Computed values

1. rhombohedral Ge1 Sb2 Se2 Te2 [#160], 2D sheet, 1-layer slab: rSCAN (remark: doubtful) electron affinity 5.1 eV
2. orthorhombic ordered PtGe0.5Si0.5(100) surface [#51], film 4.9 angstroms in thickness: r²SCAN (remark: doubtful: it includes the strain energy of another functional's geometry) surface energy σ 0.6 J m⁻²
3. monoclinic As2 B1 Sc1 [#8], Sn(Sc) (12-fold site), 1/9 substitution: MACE-MPA-0 (machine-learned potential) energy of substitution 2.6 eV
4. tetragonal Au1 Cu1 Sn1(001) surface [#139], film 6.5 angstroms in thickness: PBE calculated electronic band gap 0.0 eV
5. orthorhombic Hf1 Pd1 Si1(001) surface [#62], film 11.4 angstroms in thickness: PBE average nearest-neighbour interatomic distance 2.578 Å, extent of the slab's atomic coordinates along the surface normal 9.985 Å, minimum interatomic distance 2.468 Å
6. orthorhombic Br1 Fe1 Mn1 P1 [#25]: rVV10 frequency of the lowest Γ-point optical mode (negative values denote imaginary frequencies) 94.88 cm-1
7. Ti2ZrCN2 [I4/mmm], Fe substituting for Ti, 1 in 10: r²SCAN (remark: doubtful: it includes the strain energy of another functional's geometry) energy of substitution 3.5 eV
8. anti-CdCl2-type Cs2O [R-3m], (11-20) surface, 6.2 Å film: r²SCAN electron affinity 1.2 eV; vs measured: Cs2O (R-3m): electron affinity 0.6 eV (approximate)
9. rhombohedral Pb1 S3 Sn4 Te2 [#160]: HSE06 calculated electronic band gap 0.2 eV
10. Ge1 Hf3 S2 Se6, 2D sheet: LDA (remark: doubtful: it includes the strain energy of another functional's geometry) ΔE_mix vs. isostructural 2D Ge2Se3S and 2D Hf2Se3S 40.13 meV atom⁻¹
11. hexagonal Hg2 La1 [#191]: r2SCAN+D4 density of states within about 0.2 eV of the Fermi energy 0.654 states/eV per atom, Fermi velocity averaged over the Fermi surface 5.806 10⁵ m/s
12. monoclinic Al3 Ga2 In1 N6 [#8], neutral V(N) (site 6 of 6), 36-atom simulation cell: PBE (remark: doubtful: the moment doesn't fit the electron count, so bands are partly filled on this k-mesh) calculated largest energy gap near the Fermi level 2.016 eV, calculated electronic gap between occupied and empty levels 0.000 eV
13. cubic Pb3 Se4 Sn1 [#221]: PBE excess enthalpy over a mechanical mixture of Fm-3m PbSe and Fm-3m SnSe 4.861 meV atom⁻¹
14. rhombohedral C3 Ge2 Si4 Sn1(11-20) surface [#160], film 7.0 angstroms in thickness: r2SCAN+SOC density of states within about 0.2 eV of the Fermi energy 0.176 states/eV per atom
15. tetragonal Hg1 In2(100) surface [#139], film 6.8 angstroms in thickness: PBEsol density of states within about 0.2 eV of the Fermi energy 0.515 states/eV per atom
16. tetragonal cupric oxide (CuO) [#131], N(O), 25% N doping: PBEsol+D3(BJ) density of states within about 0.4 eV of the Fermi energy 0.449 states/eV per atom
17. rutile TiO2 [P42/mnm], (100) surface, 11.5 Å film: RPBE (remark: doubtful: it includes the strain energy of another functional's geometry) surface energy σ 0.4 J m⁻²; vs measured: TiO2 (rutile, P42/mnm): mean surface energy 2.2 J/m² (surface enthalpy)
18. orthorhombic O1 P2 Si2(010) surface [#36], film 12.7 angstroms in thickness: PBE calculated electronic band gap 1.0 eV
19. trigonal Pt1 Se4 Zr1 [#164], Al(Pt), 1/4 substitution: GFN1-xTB (tight binding) (remark: doubtful: it relaxed to a cell whose proportions differ from the given one's by over 8%) density of states within about 0.4 eV of the Fermi energy 0.609 states/eV per atom
20. orthorhombic Bi1 Ca2 In1 Sr2 [#25]: PBE+SOC (remark: doubtful: it includes the strain energy of another functional's geometry) excess enthalpy over a mechanical mixture of P4mm Ca4InBi and P4mm Sr4InBi 0.598 meV atom⁻¹
21. trigonal Ge2 Se1 Sn1 Te2(11-20) surface [#156], film 6.2 angstroms in thickness: HSE06 E_vac − E_VBM 4.7 eV
22. monoclinic ordered ZnGe0.5Si0.5N2 [#7]: PET-OMAD-S (machine-learned potential) formation energy -0.6 eV/atom
23. tetragonal C2 Ta1 Ti1 [#123], neutral V(Ta), vs. pure elements, 32 atoms/cell: r2SCAN+SOC (remark: doubtful: it includes the strain energy of another functional's geometry) formation energy E_f 6.6 eV
24. monoclinic Cl4 Mn1 Zn1 [#12], 2D sheet, 2-layer: vdW-DF calculated electronic band gap 2.0 eV
25. hexagonal lanthanum oxysulfide(11-20) surface [#164], film 6.0 angstroms in thickness: HSE06@PBE calculated electronic band gap 3.4 eV
26. trigonal Hf1 S1 Se1 [#164], I(Se) (site 1 of 2), 1/16 substitution: r2SCAN+D3(BJ) calculated largest energy gap near the Fermi level 0.364 eV, calculated electronic gap between occupied and empty levels 0.000 eV
27. Sc4InN5 [Immm], (010) surface, 6.8 Å film: LDA E_vac − E_VBM 4.2 eV
28. MgZn3O4 [R3m]: LDA (remark: doubtful: it includes the strain energy of another functional's geometry) formation energy -1.9 eV/atom
29. zircon-type yttrium arsenate [#141]: SevenNet-l3i5 (machine-learned potential) bulk elastic modulus 124 GPa; vs measured: bulk modulus 142 GPa (zircon, powder, 300 K, high-pressure XRD)
30. trigonal ordered RbTe0.5S0.5 [#143], Br(Te) (site 3 of 3), 1/9 substitution: PBE energy of substitution -1.3 eV
31. monoclinic Mo1 N7 W6 [#8], neutral V(N) (site 5 of 7), vs. pure elements, 42 atoms/cell: r²SCAN (remark: doubtful: it includes the strain energy of another functional's geometry) formation energy E_f -0.3 eV
32. tetragonal lanthanum niobate(001) surface, film 5.9 angstroms in thickness: LDA (remark: doubtful: it includes the strain energy of another functional's geometry) surface energy σ 0.9 J m⁻²